{"formula": "rock-salt TiN", "sg": "No. 225", "xc": "rSCAN", "electronic density of states near the Fermi level (within about 0.2 eV) [states/eV per atom]": 0.387, "average band velocity magnitude at EF [10⁵ m/s]": 7.683}
{"formula": "Co", "sg": "Fm-3m", "xc": "WC", "electronic density of states near the Fermi level (within about 0.2 eV) [states/eV per atom]": 1.124, "average band velocity magnitude at EF [10⁵ m/s]": 3.855, "DOS spin polarization near EF [%]": -73.13, "highest spin moment of any atom [μ_B]": 1.691, "observed": "Co (cubic close-packed (fcc), nanocrystalline, Fm-3m): ordered moment = 1.8 μB (film, 21.6 nm, for Co, 300 K, SQUID magnetometry)"}